La3CAs [Pm-3m]; PBEsol; density of electronic states g(E) within roughly 0.2 eV on either side of the Fermi level 0.725 states/eV per atom; Hill shear modulus 37.14 GPa; isotropic Young's modulus in the Voigt–Reuss–Hill (VRH) scheme 94.26 GPa; C11 145.2 GPa; C12 29.39 GPa; C44 27.37 GPa
B2 RuAl; PET-OMAD-S (machine-learned potential); Hill-averaged Poisson ratio 0.292; longitudinal wave speed cL in a polycrystal 6.453 km s⁻¹; polycrystalline transverse sound velocity 3.499 km s⁻¹; Debye temperature from elastic constants 492.4 K [experimental value: Poisson's ratio 0.28 (polycrystal, experimental column of Table 8)]
monoclinic Mo3Cu [P2/m], lattice fixed to that of Mo3Ag; r2SCAN; mean nearest-neighbour (NN) spacing 2.657 Å; mean bond length between the Cu site and its 14 nearest neighbours 2.928 Å
tetragonal ordered In0.8Al0.2As [I-4m2]; LDA (remark: without LO-TO splitting); top zone-centre optical mode 346 cm⁻¹
monoclinic ZrO2, -3.6% [010] uniaxial strain; PBEsol0; calculated band gap Eg 6.18 eV [experimental value: unstrained ZrO2 (P21/c): band gap 5.5 eV]
monoclinic BaSr2Pb3S6 [C2/m]; r2SCAN0; volume per atom 28.0 Å3/atom
tetragonal SrYGa4 [I-4m2]; SevenNet-0 (machine-learned potential); C44 11.98 GPa; Hill-averaged Poisson ratio 0.386; longitudinal wave speed cL in a polycrystal 3.581 km s⁻¹; polycrystalline transverse sound velocity 1.542 km s⁻¹; Debye temperature from elastic constants 181.4 K
CaC2-type YC2, ε_biax = -2% in the (001) plane; SOGGA; lowest q = 0 optical phonon frequency ν_opt (minus sign if imaginary) 383.6 cm⁻¹
tetragonal LiAgSO4 [I-4]; PBEsol+D3; conduction-band effective mass 0.59 m_0
tetragonal TiZnRhGa [I-4m2]; PET-OMAD-S (machine-learned potential); lowest q = 0 optical phonon frequency ν_opt (minus sign if imaginary) 120.1 cm⁻¹
cubic LiVCoAl [F-43m], ε_biax = +2.4% in the (001) plane; PBEsol (remark: without LO-TO splitting); top zone-centre optical mode 516 cm⁻¹
rhombohedral FrBiF6 [R-3]; HSE06; calculated band gap Eg 5.55 eV
orthorhombic CsK2Br3 [Immm], pressure: 4 GPa; GW (G₀W₀@HSE06); calculated minimum direct band gap 7.454 eV
AlSCl [R3m]; HSE06+BSE; electron–hole binding energy of the lowest direct excitonic state 0.671 eV; EX (lowest bright state) 4.584 eV; n at 589 nm including e–h interaction 2.076
cubic ScZrIr2 [Fm-3m]; AM05; calculated band gap Eg 0.00 eV
orthorhombic MnRhPtAu [Pmmm]; LDA (VWN); magnetization M 0.00 μ_B/atom
tetragonal Mg4IrCu [I422], pressure: 5 GPa; r2SCAN+SOC; density of electronic states g(E) within roughly 0.2 eV on either side of the Fermi level 0.199 states/eV per atom
HfS [P63/mmc], on the lattice of TiS; AM05+SOC; calculated band gap Eg 0.00 eV
cubic TaMnFeSn [F-43m]; HISS; conduction-band effective mass 0.32 m_0
tetragonal ordered In0.4Ga0.2Al0.4P [I-4m2]; TPSSh; calculated minimum direct band gap 2.151 eV
orthorhombic ordered Sn1.5Si1.5Pb [Amm2]; HISS; density of electronic states g(E) within roughly 0.2 eV on either side of the Fermi level 0.034 states/eV per atom
rhombohedral RbLaO2 [R-3m]; PET-OMAD-S (machine-learned potential); K0 89 GPa
orthorhombic ordered Zr0.5Hf0.5N [Pmma]; LDA; density of electronic states g(E) within roughly 0.2 eV on either side of the Fermi level 0.272 states/eV per atom
zinc-blende InP [F-43m], +0.8% [110] uniaxial strain; PBEsol (remark: without LO-TO splitting); top zone-centre optical mode 296 cm⁻¹ [experimental value: InP (F-43m): highest zone-centre phonon 304 cm⁻¹ (at room temperature, by Raman scattering, on a single crystal)]
hexagonal ZrNi2Sn [P63/mmc]; vdW-DF3-opt1; density of electronic states g(E) within roughly 0.2 eV on either side of the Fermi level 0.697 states/eV per atom
tetragonal Hf3Sc2Zn [P4/mmm]; LDA; volume per atom 19.7 Å3/atom
trigonal FeTaCSe2 [P3m1]; rev-vdW-DF2; volume per atom 15.7 Å3/atom
cubic Mn2CoGe [F-43m], +0.75% [001] uniaxial strain; r2SCAN; magnetization M 2.23 μ_B/atom [experimental value: unstrained Mn2CoGe (F-43m): saturation moment per atom 0.7475 μB (polycrystal, 5 K, SQUID)]
tetragonal TiW2Ga [P4/mmm]; r2SCAN; density 12.99 g/cm3; mean nearest-neighbour (NN) spacing 2.688 Å; cell parameter a 3.801 Å; lattice constant c 4.294 Å; mean bond length between the W site and its 12 nearest neighbours 2.808 Å
rhombohedral ordered Ti1.5Zr1.5Au [R32]; r2SCAN+rVV10; density of electronic states g(E) within roughly 0.2 eV on either side of the Fermi level 0.881 states/eV per atom
monoclinic MgSb2O6 [C2/m]; r2SCAN (remark: without LO-TO splitting); top zone-centre optical mode 811 cm⁻¹
orthorhombic TaAgAl [Imma]; HSE06 (remark: without LO-TO splitting); top zone-centre optical mode 467 cm⁻¹